{"formula": "rock-salt PbSe", "case": "strained +2.25% in shear between [110] and [001]", "xc": "evGW@r2SCAN", "theoretical smallest direct gap [eV]": 0.829, "expt.": "unstrained PbSe (rocksalt, Fm-3m): smallest direct gap = 0.29 eV (300 K)"}
{"formula": "triclinic SiGeN2O", "sg": "P1", "case": "biaxially strained by +0.75% in the (001) plane", "xc": "HSE06", "lattice parameter a [Å]": 5.325, "b-axis length [Å]": 5.502, "lattice parameter c [Å]": 5.680, "density [g/cc]": 3.880, "mean nearest-neighbor separation [Å]": 1.704, "shortest Si–X distance (X in the first shell) [Å]": 1.637}
{"formula": "In6BiSb2Te2Se", "sg": "C2/m", "xc": "PBEsol", "volume per atom [Å3/atom]": 27.8}
{"formula": "monoclinic Ta2Nb4AsP5", "sg": "Cm", "xc": "SevenNet-0 (machine-learned potential)", "modulus of rigidity (Hill average) [GPa]": 67.43, "Young's modulus E in the Hill approximation [GPa]": 180.2, "Poisson's ratio from the Hill-averaged bulk and shear moduli": 0.337, "polycrystalline longitudinal elastic wave velocity vl [km/s]": 5.809, "S-wave velocity of the polycrystalline material [km/s]": 2.884, "θD from the mean sound velocity [K]": 378.9}
{"formula": "monoclinic Hf2Nb7", "sg": "C2/m", "xc": "r2SCAN+D3(BJ)", "volume per atom [Å3/atom]": 18.5}
{"formula": "rhombohedral ScGa3Se2Te4", "sg": "R3m", "xc": "rVV10", "theoretical bandgap [eV]": 0.00}
{"formula": "monoclinic ordered Cd0.2Mg0.6Zn0.2S0.4Te0.6", "sg": "Cm", "case": "biaxially strained by -1.6% in the (001) plane", "xc": "PBEsol", "remark": "doubtful", "static dielectric constant κ": 9.2}
{"formula": "rhombohedral GaB4N4P", "sg": "R3m", "xc": "PET-MAD-S 1.6 (machine-learned potential)", "elastic stiffness constant C44 [GPa]": 162.1, "Poisson's ratio from the Hill-averaged bulk and shear moduli": 0.230, "empirically estimated Vickers hardness [GPa]": 25.02, "polycrystalline longitudinal elastic wave velocity vl [km/s]": 10.71, "S-wave velocity of the polycrystalline material [km/s]": 6.339, "θD from the mean sound velocity [K]": 1043}
{"formula": "tetragonal SiS2", "sg": "I-42d", "xc": "r2SCAN", "lattice parameter a [Å]": 5.544, "lattice parameter c [Å]": 8.695, "density [g/cc]": 2.292, "mean nearest-neighbor separation [Å]": 2.136, "shortest S–X distance (X in the first shell) [Å]": 2.136, "first-shell S bond distance (max.) [Å]": 2.136, "expt.": "a = 5.42, c = 8.718 Å (X-ray diffraction); SiS2 (Ibam): density = 2020 kg/m³ (298 K)"}
{"formula": "orthorhombic TiAg2", "sg": "Cmmm", "xc": "rSCAN", "magnetic moment [Bohr magnetons per atom]": 0.60}
{"formula": "orthorhombic InS", "sg": "Pnnm", "case": "biaxially strained by -0.5% in the (001) plane", "xc": "r2SCAN", "static dielectric constant κ": 13.7}
{"formula": "rhombohedral ordered Zn0.2Cd0.8S0.4Se0.6", "sg": "R3m", "case": "biaxially strained by +2% in the (0001) plane", "xc": "r2SCAN", "theoretical smallest direct gap [eV]": 1.070}
{"formula": "cubic MnRh2Ga", "sg": "Fm-3m", "case": "+1.5% [001] uniaxial strain", "xc": "r2SCAN", "magnetic moment [Bohr magnetons per atom]": 1.09}
{"formula": "tetragonal ScNb2Mg", "sg": "P4/mmm", "xc": "PBEsol", "free-carrier plasma energy averaged over all directions [eV]": 4.450, "basal-plane Drude plasma energy ħω_p [eV]": 4.468, "free-carrier plasma energy in the c direction [eV]": 4.413, "⟨ρλ⟩ (orientational average) [10⁻¹⁶ Ω m²]": 9.456, "ρλ perpendicular to the c-axis [10⁻¹⁶ Ω m²]": 9.240, "out-of-plane (c-axis) ρλ product [10⁻¹⁶ Ω m²]": 9.920}
{"formula": "Cs2PbCl6", "sg": "P-3m1", "xc": "HSE06", "formation energy [eV/atom]": -1.42}
{"formula": "trigonal ordered SbSeBr0.25Cl0.75", "sg": "P3m1", "xc": "r2SCAN", "remark": "doubtful: it includes the strain energy of another functional's geometry", "formation energy [eV/atom]": -0.56}